crystal & space group & case & method & remark & result & measured \\
\hline
rhombohedral Br$_{7}$Ga$_{4}$ & R$\bar{3}$m & - & DFT (PBEsol) & - & mean electron effective mass 0.47 m_e & - \\
rhombohedral Ge$_{4}$NiPt$_{3}$Zr$_{4}$ & R3m & - & DFT-LDA & - & hole mass (harmonic mean over directions) 0.493 m_e & - \\
orthorhombic C (carbon) & Fmmm & - & DFT-LDA & - & volume 8.4 Å³/atom & volume = 8.74 Å³/atom (diffraction) \\
trigonal Al$_{3}$AsP$_{2}$ & P3m1 & - & DFT (PBE) & - & hole mass (harmonic mean over directions) 0.315 m_e & - \\
CuAu-ordered Ga$_{0.5}$In$_{0.5}$P & - & +0.8% biaxial strain in the (001) plane & GFN1-xTB (tight binding) & - & volume 24.2 Å³/atom & - \\
rhombohedral C$_{2}$NbSi & R3m & - & DFT (PBE) & - & density 4.858 g/cm³; mean distance to the nearest neighbour 1.966 Å; lattice constant a 3.206 Å; lattice constant c 16.70 Å; mean distance from the Nb site to its 4 nearest neighbours 2.088 Å & - \\
tetragonal Al$_{2}$CoRu & P4/mmm & - & MACE-MPA-0 (machine-learned potential) & - & bulk modulus 185 GPa & - \\
MnCl$_{2}$ (manganese(II) chloride) & - & two-dimensional (2D) nanosheet & LDA+U & - & lowest optical phonon at the zone centre (negative if imaginary) 148.6 cm⁻¹ & - \\
high quartz (silica) & - & -1% biaxial strain in the (10-10) plane & HSE06@PBE & - & calculated band gap 7.56 eV & unstrained SiO2 (quartz, P3121): band gap = 9.0 eV (approximate) \\
B2 MgAg & Pm-3m & -1.5% uniaxial strain along [110] & PBE+SOC & - & volume 18.5 Å³/atom & unstrained MgAg (Pm-3m): volume = 18.16 Å³/atom (diffraction) \\
cubic CaTiO3 & Pm-3m & - & DFT (PBE) & doubtful & hole mass (harmonic mean over directions) 1.152 m_e & - \\
PbFCl-type BaBrF & - & - & DFT (PBEsol) & - & mean electronic relative permittivity 3.263; long-wavelength refractive index (mean over directions) 1.806; birefringence (extraordinary less ordinary index) -0.025 & refractive index = 1.724 (powder, at 589 nm, along c, grain immersion in white light) \\
hexagonal TiN (titanium nitride) & P6$_{3}$/mmc & - & r2SCAN meta-GGA & - & volume 9.5 Å³/atom & TiN (Fm-3m): volume = 9.51 Å³/atom (diffraction) \\
TaNbN2 & C2/m & - & revPBE & - & density of states within about 0.2 eV of the Fermi level 0.184 states/eV per atom & - \\
Ni5AuSn2 & Amm2 & -1.5% uniaxial strain along [010] & DFT (PBEsol) & - & density of states within about 0.2 eV of the Fermi level 0.575 states/eV per atom; energy relative to the unstrained cell 1.458 meV/atom; uniaxial stress, positive in tension -2.450 GPa & - \\
trigonal ordered In$_{0.5}$Ga$_{0.5}$Se$_{0.5}$Te$_{0.5}$ & P3m1 & +2.25% shear strain between [0001] and [11-20] & PBE+D3(BJ) & - & mean distance to the nearest neighbour 2.641 Å; shortest distance from Te to its first shell of neighbours 2.675 Å; longest distance from Te to its first shell of neighbours 2.806 Å & - \\
CdZnSe2 & P3m1 & - & DFT (PBEsol) & doubtful & static dielectric constant 11.1 & - \\
rhombohedral Al$_{2}$CaO$_{6}$Zr & R32 & at 4.5 GPa & DFT (PBEsol) & - & mean electron effective mass 1.95 m_e & - \\
AlB2N3 & Fmm2 & at 1 GPa & PBE0@PBE & - & calculated smallest direct gap 5.587 eV & - \\
monoclinic Pt$_{2}$S$_{7}$Sr$_{3}$ & C2/m & at 1 GPa & r2SCAN+rVV10 & doubtful & density of states within about 0.4 eV of the Fermi level 0.408 states/eV per atom & - \\
rhombohedral Cu$_{4}$Ni$_{2}$Pt & R3m & - & DFT (PBEsol) & - & density of states within about 0.2 eV of the Fermi level 0.678 states/eV per atom & - \\
CuAu-ordered Ga$_{0.5}$Al$_{0.5}$N & P$\bar{4}$m2 & -1.5% biaxial strain in the (110) plane & DFT (PBE) & - & lattice constant a 3.169 Å; lattice constant c 4.395 Å; density 4.695 g/cm³; mean distance to the nearest neighbour 1.913 Å; shortest distance from Ga to its first shell of neighbours 1.959 Å; longest distance from Ga to its first shell of neighbours 1.959 Å & - \\
orthorhombic N$_{3}$PW & Amm2 & +1% biaxial strain in the (010) plane & PET-OMAD-S (machine-learned potential) & - & energy relative to the unstrained cell 3.581 meV/atom; mean in-plane stress, positive in tension 4.257 GPa & - \\
rhombohedral FeNaO$_{6}$Y$_{2}$ & R$\bar{3}$ & - & PET-OMat-S (machine-learned potential) & - & volume 12.3 Å³/atom & - \\